1. C2NbSi [P3m1, trigonal], P3m1 ordering, 38% unlike pairs: PBEsol density 4.956 g/cm³, mean distance to the nearest neighbour 1.958 Å, lattice constant a 3.199 Å, lattice constant c 21.94 Å
2. K3RbSeTe4 [Ima2, orthorhombic]: SCAN (remark: doubtful: it includes the strain energy of another functional's geometry) energy of formation -0.7 eV per atom
3. AgSrAs (silver strontium arsenide) [P42/mmc, tetragonal]: PET-OMAD-S (machine-learned potential) volume 31 Å³ per atom [lab value: AgSrAs (P63/mmc): volume 24.55 Å³/atom (diffraction)]
4. Fe-Pd compound FePd4 [R-3m, rhombohedral], constrained to the FeCu4 lattice: PBE+rVV10L density of states within about 0.2 eV of the Fermi level 1.034 states/eV per atom, spin polarisation near the Fermi level -6.40 %, largest spin moment on one atom 2.700 μB
5. perovskite BaS3Zr [Pnma, orthorhombic], +1% equibiaxial strain in (100): PBEsol volume 24 Å³ per atom
6. M-O4TaY: r2SCAN (remark: doubtful: it includes the strain energy of another functional's geometry) energy relative to the P2/c structure 4.88 meV/atom
7. T2-B2Mo5Si, +1.2% equibiaxial strain in (001): r2SCAN density of states within about 0.4 eV of the Fermi level 0.597 states/eV per atom, energy relative to the unstrained cell 5.735 meV/atom, mean in-plane stress, positive in tension 5.693 GPa
8. In3GaAs2Sb2 [R3m]: PBE lattice constant a 4.462 Å, lattice constant c 43.76 Å, density 5.333 g/cm³, mean distance to the nearest neighbour 2.690 Å
9. Br5Cd2ClFe [P3m1, trigonal], constrained to the Mg2FeClBr5 lattice: LDA density of states within about 0.2 eV of the Fermi level 0.432 states/eV per atom, spin polarisation near the Fermi level -100 %, largest spin moment on one atom 3.478 μB
10. AlB2 [P6/mmm], +1.5% biaxial strain in the (10-10) plane: PBEsol (remark: without LO-TO splitting) top optical phonon 979 cm⁻¹ [lab value: unstrained AlB2 (hexagonal AlB2-type, P6/mmm): highest zone-centre phonon 980 cm⁻¹ (Raman scattering)]
11. TlBiCr2O6 (thallium bismuth chromium oxide) [Pmm2, orthorhombic], constrained to the TlBiMo2O6 lattice: r2SCAN mean distance to the nearest neighbour 2.048 Å, mean distance from the Cr site to its 6 nearest neighbours 2.031 Å
12. EuPtAlGe2 (europium platinum aluminum germanide) [Imm2, orthorhombic]: optB86b-vdW+U density of states at the Fermi level 0.332 states/eV per atom, spin polarisation near the Fermi level 1.36 %, largest spin moment on one atom 6.708 μB
13. CaMnSnO4 (calcium manganese tin oxide) [Imma, orthorhombic], [100] axis strained by +3%, remaining dimensions unchanged: MACE-MPA-0 (machine-learned potential) energy relative to the unstrained cell 7.394 meV/atom, uniaxial stress, positive in tension 5.476 GPa
14. GeO6Sr2Ti [Fm-3m, cubic]: PBE volume 12 Å³ per atom
15. Cs2PbO3 (cesium lead oxide) [Cmcm, orthorhombic]: PBEsol shear modulus (Hill average) 10.12 GPa, Young's modulus (Hill average) 28.08 GPa, Poisson's ratio (Hill average) 0.387, longitudinal speed of sound in a polycrystal 2.899 km/s, transverse speed of sound in a polycrystal 1.245 km/s
16. ordered Zr0.25Ti0.75O2 [C222, orthorhombic], +1.6% equibiaxial strain in (010): PW91 theoretical smallest direct gap 2.078 eV
17. NaSn2As2 (sodium tin arsenide) [R-3m, rhombohedral], -0.75% equibiaxial strain in (0001): r2SCAN density of states within about 0.2 eV of the Fermi level 0.277 states/eV per atom, energy relative to the unstrained cell 1.136 meV/atom, mean in-plane stress, positive in tension -0.932 GPa
18. Sr2TiFeO6 (strontium titanium iron oxide) [Fm-3m, cubic], constrained to the Sr2RuFeO6 lattice: PBEsol (remark: doubtful) bulk modulus 154 GPa
19. cubic O3PbTi: PBEsol (remark: doubtful) hole mass (harmonic mean over directions) 0.410 m_e
20. KLaTi2O6 (potassium lanthanum titanium oxide) [I-42m, tetragonal], -1% uniaxial deformation along [001]: PET-OMat-S (machine-learned potential) volume 12 Å³ per atom
21. BiSbSe3, free-standing 2D crystal: r2SCAN theoretical band gap 0.9 eV
22. NbVN2 (niobium vanadium nitride) [Ama2, orthorhombic]: PBEsol density of states within about 0.4 eV of the Fermi level 0.326 states/eV per atom, energy relative to the P-6m2 order -21.76 meV/atom
23. Ni-Ag compound NiAg3 [P4/mmm, tetragonal]: PET-OMat-S (machine-learned potential) energy of formation 0.1 eV per atom
24. GeN2OSi [Cm, monoclinic], +3% uniaxial deformation along [010]: PET-OMAD-S+D3(BJ) (machine-learned potential) energy relative to the unstrained cell 7.078 meV/atom, uniaxial stress, positive in tension 6.228 GPa
25. Hf2Zr2WC5 (hafnium zirconium tungsten carbide) [R-3m, rhombohedral]: PBEsol volume 12 Å³ per atom
26. LaYNb2O8 (lanthanum yttrium niobium oxide) [C2, monoclinic]: PBE shortest distance from Nb to its first shell of neighbours 1.858 Å, longest distance from Nb to its first shell of neighbours 1.911 Å
27. Co3Ge2NiSi2 [Pm, monoclinic]: PET-OMat-S (machine-learned potential) energy of formation -0.4 eV per atom
28. ScTe (scandium telluride) [P63/mmc, hexagonal], P63/mmc starting geometry: PBE (remark: doubtful: it includes the strain energy of another functional's geometry) energy relative to the NiAs type structure 12.87 meV/atom
29. NaYbS2 [R-3m], -2% uniaxial strain along [0001]: HSE06 (remark: 4f levels left out) theoretical band gap 3.3 eV [lab value: unstrained NaYbS2 (R-3m): optical gap 2.7 eV (roughly, at an unstated temperature, by optical absorption)]
30. scheelite-type IKO4: PBEsol+D3 lowest optical phonon at the zone centre (negative if imaginary) 70.60 cm⁻¹
31. TaWNb2P4 (tantalum tungsten niobium phosphide) [Amm2, orthorhombic]: AM05 density of states within about 0.2 eV of the Fermi level 0.319 states/eV per atom
32. Cu-Al compound Cu2Al3 [P-3m1, trigonal]: vdW-DF-cx density of states within about 0.2 eV of the Fermi level 0.258 states/eV per atom